First-principles data

Pb4S3Te [Cm]
functional: r2SCAN+rVV10
lattice constant a: 8.787 Å
lattice constant b: 8.636 Å
lattice constant c: 7.461 Å
β of the conventional cell: 125.3 °

tetragonal BiMg2Li2As [P-4m2], tin replacing bismuth (SnBi), 12.5% Sn doping
functional: r2SCAN
lattice constant a: 4.534 Å
lattice constant c: 6.536 Å
mean distance from the doped site to its 8 nearest neighbours: 2.803 Å
change in volume per atom: -0.398 %

tetragonal Zn3BeS4 [I-42m]
functional: HSE06
lattice constant a: 5.285 Å
lattice constant c: 10.53 Å
density: 3.766 g/cm³
mean distance to the nearest neighbour: 2.208 Å
shortest distance between two atoms: 2.126 Å

rhombohedral Ga4RhRu2Sc [R-3m], indium replacing gallium (InGa) (next to 6 Ga, 1 Rh, 4 Ru and 3 Sc), 1/16 substitution
functional: r2SCAN
lattice constant a: 4.261 Å
lattice constant c: 22.79 Å
mean distance from the doped site to its 14 nearest neighbours: 2.972 Å
change in volume per atom: 3.027 %

La2PtCuGe4 [Amm2]
functional: r2SCAN
lattice constant a: 4.346 Å
lattice constant b: 4.415 Å
lattice constant c: 17.25 Å
density: 8.299 g/cm³
mean distance to the nearest neighbour: 2.654 Å
shortest distance between two atoms: 2.385 Å

hexagonal Ga4Ag6Ca [P-6m2]
functional: r2SCAN
lattice constant a: 7.391 Å
lattice constant c: 4.349 Å

hcp In [P63/mmc]
functional: PBEsol
lattice constant a: 3.307 Å
lattice constant c: 5.433 Å
density: 7.410 g/cm³
mean distance to the nearest neighbour: 3.307 Å
mean distance from In to its 12 nearest neighbours: 3.314 Å
experiment: In (A6, I4/mmm): density 7.31 g/cm³ (298 K)

C49 TiSi2 [Cmcm], molybdenum replacing titanium (MoTi), 25% Mo doping
functional: r2SCAN
lattice constant a: 3.510 Å
lattice constant b: 13.49 Å
lattice constant c: 3.566 Å
mean distance from the doped site to its 10 nearest neighbours: 2.660 Å
change in volume per atom: -0.678 %

Ni3V2O8 [Cmce], Au substituting for Ni (site 2 of 2), 1 in 6
functional: r2SCAN
lattice constant a: 5.915 Å
lattice constant b: 11.51 Å
lattice constant c: 8.409 Å
mean distance from the doped site to its 6 nearest neighbours: 2.257 Å
change in volume per atom: 4.501 %

SrBiO3 [R3], N substituting for O (site 1 of 2), 4.17% N
functional: r2SCAN
lattice constant a: 5.998 Å
lattice constant c: 15.93 Å
mean distance from the doped site to its nearest neighbour: 2.150 Å
change in volume per atom: 0.068 %

rhombohedral Zn7S5SeTe [R3m]
functional: r2SCAN
lattice constant a: 3.911 Å
lattice constant c: 67.31 Å

orthorhombic ZrCdRbF7 [Cmcm], barium replacing rubidium (BaRb), 1/4 substitution
functional: r2SCAN
lattice constant a: 6.845 Å
lattice constant b: 10.91 Å
lattice constant c: 8.474 Å
mean distance from the doped site to its 10 nearest neighbours: 2.791 Å
change in volume per atom: -1.929 %

tetragonal HfAu [P4/nmm]
functional: r2SCAN
lattice constant a: 3.483 Å
lattice constant c: 6.326 Å
density: 16.25 g/cm³
mean distance to the nearest neighbour: 2.837 Å
shortest distance between two atoms: 2.837 Å
experiment: a = 3.46 Å (TiCu type (B11))

α-TeO2, iridium replacing tellurium (IrTe), 25% Ir doping
functional: r2SCAN
lattice constant a: 4.835 Å
lattice constant c: 6.885 Å
mean distance from the doped site to its 4 nearest neighbours: 1.993 Å
change in volume per atom: -11.01 %

Ta3B2 [P4/mbm], Se substituting for B, 1 in 12
functional: r2SCAN
lattice constant a: 6.238 Å
lattice constant c: 3.317 Å
mean distance from the doped site to its nearest neighbour: 2.267 Å
change in volume per atom: 2.731 %

hexagonal InPd2Ce [P63/mmc]
functional: PBEsol
lattice constant a: 4.600 Å
lattice constant c: 8.876 Å
density: 9.552 g/cm³
mean distance to the nearest neighbour: 2.811 Å
shortest distance between two atoms: 2.759 Å
experiment: a = 4.627, c = 9.198 Å (powder X-ray diffraction)